Computed values

At the LDA level, CaMg2Sb2 (space group P-3m1) (under biaxial strain of -0.75% in the (0001) plane) shows a V/N of 26.8 A^3/atom. As measured, unstrained CaMg2Sb2 (P-3m1) has a volume of 28.51 Å³/atom (diffraction).